Simulation summary

At the HSE12s level, Mo4InC2As [P-6m2] shows a V/N of 14 A^3/atom.
At the DFT-PBEsol level, LuNiCuZn [R3m] shows a C13 of 60.30 GPa, a C33 of 104.9 GPa, a C44 of 36.86 GPa, a direction-averaged ω_p of 5.961 eV, an unscreened plasma energy in the basal plane of 6.643 eV and an intraband plasma frequency ω_p (E ∥ c) of 4.284 eV.
According to DFT-r2SCAN, Ti3Ru3GeSi2 [P-62m] has a density of 7.311 g/cm³, a mean NN distance of 2.505 Å, an a of 6.427 Å, a c of 3.654 Å and a mean distance d_avg of the 12 nearest atoms from the Ru site of 2.749 Å.
At the MS0 level, CoTiNi2N [P4/mmm] shows a net magnetization of 0.2 μB/atom.
At the DFT-PBEsol level, NbSbP2O10 [P4mm] (+0.8% biaxial strain in the (001) plane) shows a lowest zone-center optical phonon frequency (negative if imaginary) of -57.58 1/cm.
At the vdW-DF-cx level, WRuNi2 [P4/mmm] shows a V/N of 12 A^3/atom.
At the SevenNet-l3i5 (machine-learned potential) level, ThCr2Si2-type BaRu2As2 [I4/mmm] shows a V/N of 22 A^3/atom.
At the MACE-MPA-0 (machine-learned potential) level, HfTa3C2As2 [P3m1] shows a V/N of 14 A^3/atom.
According to PET-MAD-S 1.6 (machine-learned potential), Zr4Ta4SiGe3 [Amm2] has a ΔH_f of -0.7 eV atom⁻¹.
At the evGW0@r²SCAN level, CGe2Si5 [I-42m] shows a calculated smallest direct gap of 0.915 eV.
At the r²SCAN+SOC level, TiRu2PtAl2 [Cmmm] shows a V/N of 14 A^3/atom.
According to DFT-HSE06, Ba2SiO4 [Fddd] has a V/N of 17 A^3/atom. In experiments on Ba2SiO4 (Pnma), the volume is 15.84 Å³/atom (diffraction).
According to DFT-PBEsol, NaZnAs [P63/mmc] has a lowest zone-center optical phonon frequency (negative if imaginary) of 44.47 1/cm.
According to HSE12s, GeNb3C3Sn [Pmm2] (+1% biaxial strain in the (001) plane) has a DOS within ~0.2 eV of E_F of 0.385 states/eV per atom.
At the DFT-HSE06 level, RaCd2P2 [P-3m1] (remark: without LO-TO splitting) shows a highest-frequency Γ mode without LO–TO splitting of 260 1/cm.
According to DFT-r2SCAN, ε-Au3In (-1% uniaxial strain along [001]) (remark: doubtful: the k-mesh, or the interpolation on it, may be too coarse) has an a of 4.707 Å and a c of 5.159 Å. Experimentally, Au3In (Pmmn) has a = 4.746, b = 5.864, c = 5.168 Å (X-ray diffraction, on the paper's own axes).